r2SCAN meta-GGA predicts that La2AcHg [P4/mmm] has an energy of formation of -0.29 eV per atom.
r2SCAN meta-GGA gives GdBiO4 [C2/c] an energy of formation of -2.15 eV per atom.
r2SCAN meta-GGA predicts that a randomly substituted solid solution of SrWxMo1−xO4 (x = 0.75) [I41/a] has an energy of formation of -2.86 eV per atom.
r2SCAN meta-GGA gives a randomly substituted solid solution of Pd1−xAux (x = 0.746) [Fm-3m] an energy of formation of -0.07 eV per atom.
r2SCAN meta-GGA gives Ag2ZnSiO4 [Pc] an energy of formation of -1.60 eV per atom.
r2SCAN meta-GGA gives a randomly substituted solid solution of (TixV1−x)2GeC (x = 0.25) [P63/mmc] an energy of formation of -0.62 eV per atom.
r2SCAN meta-GGA gives Ca2TiNbO6 [P21/m] an energy of formation of -3.27 eV per atom.
r2SCAN meta-GGA predicts that a randomly substituted solid solution of YxSr1−xSi (x = 0.233) [Cmcm] has an energy of formation of -0.57 eV per atom.
r2SCAN meta-GGA gives K2NiF4-type Ca2GeO4 [I4/mmm] an energy of formation of -2.70 eV per atom.
r2SCAN meta-GGA gives V5Se4 [C2/m] an energy of formation of -0.88 eV per atom.
In experiments on CdS (F-43m), the formation enthalpy is -148 kJ/mol (give or take 0.022, at 298 K, by oxide melt solution calorimetry). r2SCAN meta-GGA predicts that zinc blende CdS [F-43m] has an energy of formation of -0.81 eV per atom.
r2SCAN meta-GGA gives a randomly substituted solid solution of CdSi(As1−xPx)2 (x = 0.107) [I-42d] an energy of formation of -0.21 eV per atom.
r2SCAN+U gives a randomly substituted solid solution of (VxAl1−x)2O3 (x = 0.625) [C2/c] an energy of formation of -2.81 eV per atom.
r2SCAN+U predicts that NiVO4 [C2/m] has an energy of formation of -1.70 eV per atom.
r2SCAN meta-GGA gives NdRu2P2 [I4/mmm] an energy of formation of -1.12 eV per atom.
r2SCAN meta-GGA predicts that BaNb5O8 [P4/m] has an energy of formation of -2.72 eV per atom.